| Crystal | Symmetry | Case | Method | Remark | Calculated band gap [eV] | experiment |
|---|---|---|---|---|---|---|
| B2 YZn | - | - | revPBE | - | 0.0 | band gap 0 eV (a metal, no gap) |
| CuAu-ordered GaAlN2 | P-4m2 | - | GW (G0W0@PBE) | - | 4.3 | - |
| Mg2Si | Fm-3m | - | hybrid DFT (HSE06) | - | 0.6 | band gap 0.77 eV (antifluorite, 0 K) |
| tetragonal strontium palladium phosphide SrPd<sub>2</sub>P<sub>2</sub> | I4/mmm | - | optB88-vdW | - | 0.0 | band gap 0 eV (a metal, no gap) |
| tetragonal AlB<sub>2</sub>N<sub>3</sub> | I-4m2 | - | GW (G0W0@PBE) | - | 4.6 | - |
| cubic potassium telluride K<sub>2</sub>Te | Fm-3m | - | WC | - | 2.3 | - |
| rock-salt LiCl | Fm-3m | +1.5% biaxial strain in the (110) plane | HSE06@PBE | - | 7.6 | unstrained LiCl (rock salt, Fm-3m): band gap 9.4 eV (mostly low-temperature values) |
| zinc-blende ZnS | - | at 5 GPa | GW (G0W0@PBEsol) | - | 3.6 | ZnS (zinc blende, F-43m) at ambient pressure: band gap 3.68 eV (direct, bulk) |
| tetragonal niobium hafnium carbide Nb<sub>2</sub>Hf<sub>2</sub>C<sub>3</sub> | I4/mmm | on the lattice of Nb2W2C3 | DFT (r2SCAN) | - | 0.0 | - |
| antifluorite Rb<sub>2</sub>Te | Fm-3m | -3% uniaxial strain along [001] | hybrid DFT (HSE06) | - | 2.6 | unstrained Rb2Te (phase not stated): band gap 3.3 eV |
| Mo2GeSi3 | P4mm | - | DFT (PBEsol) | - | 0.0 | - |
| tetragonal titanium aluminum nitride TiAlN | I-4m2 | - | DFT (r2SCAN) | - | 0.0 | - |
| cubic AlP | - | -1% biaxial strain in the (001) plane | PBE0 | - | 3.0 | unstrained AlP (zincblende, F-43m): band gap 2.43 eV (300 K, indirect) |
| diamond cubic Sn | - | +3% biaxial strain in the (001) plane, other dimensions held | DFT (PBEsol) | - | 0.0 | unstrained Sn (α, Fd-3m): band gap 0.0 eV (0 K) |
| rhombohedral GeP<sub>3</sub> | R-3m | on the lattice of SnP3 | DFT (r2SCAN) | - | 0.0 | - |
| hexagonal rhenium phosphide ReP<sub>2</sub> | P6<sub>3</sub>/mmc | - | vdW-DF-C09 | - | 0.0 | - |
| Be4Te3Se | P-43m | - | GW (G0W0@PBE) | - | 2.7 | - |
| cubic perovskite CsHgF3 | Pm-3m | - | GW (G0W0@PBE) | - | 2.5 | - |
| trigonal scandium aluminum nitride ScAl<sub>2</sub>N<sub>3</sub> | P3m1 | - | GW (G0W0@PBE) | - | 4.1 | - |
| tetragonal scandium indium nitride ScInN<sub>2</sub> | P4/mmm | at 3 GPa | hybrid DFT (HSE06) | - | 1.4 | - |
| rhombohedral indium gallium nitride InGaN<sub>2</sub> | R3m | +1% uniaxial strain along [0001], other dimensions held | PBE+D3 | doubtful: the gap is so narrow that the bands may be crossed or inverted | 0.1 | In0.5Ga0.5N (alloy, wurtzite, P63mc): band gap 1.75 eV (film, 295 K, optical absorption) |
| zinc-blende SiC | - | -2% uniaxial strain along [110] | hybrid DFT (HSE06) | - | 2.0 | unstrained SiC (β (cubic, 3C), F-43m): band gap 2.3 eV |
| trigonal calcium magnesium antimonide CaMg<sub>2</sub>Sb<sub>2</sub> | P-3m1 | +1% biaxial strain in the (0001) plane | DFT (PBEsol) | - | 0.6 | - |
| lithium fluoride LiF | - | at 4.5 GPa | HSE06@PBE | - | 11.9 | LiF (rock salt, Fm-3m) at ambient pressure: band gap 13.7 eV (mostly low-temperature values) |
| Heusler YAu<sub>2</sub>In | - | - | DFT (r2SCAN) | - | 0.0 | - |
| tetragonal Al<sub>2</sub>AsSb | P-4m2 | - | WC | - | 0.6 | - |
| tetragonal Be<sub>2</sub>SeS | P-4m2 | 3 + 3 superlattice | HSE06@PBE | - | 3.4 | - |
| hexagonal diamond Si | P6<sub>3</sub>/mmc | +2.4% uniaxial strain along [11-20] | hybrid DFT (HSE06) | doubtful: the step to a band edge, which was taken from another method's bands, may not hold here | 0.6 | unstrained Si (4H, P63/mmc): optical gap 1.2 eV (single crystal) |
| rhombohedral BeZnSeTe | R3m | -2% biaxial strain in the (0001) plane | mBJ | - | 2.7 | - |
| cubic aluminum gallium antimonide AlGa<sub>3</sub>Sb<sub>4</sub> | P-43m | - | DFT (PBEsol) | - | 0.3 | - |
| zinc telluride ZnTe | - | - | HSE06+D3(BJ) | - | 2.3 | band gap 2.2 eV (sphalerite) |
| tetragonal magnesium zinc oxide Mg<sub>2</sub>ZnO<sub>3</sub> | I4/mmm | +0.75% biaxial strain in the (001) plane | MS2 | - | 2.5 | - |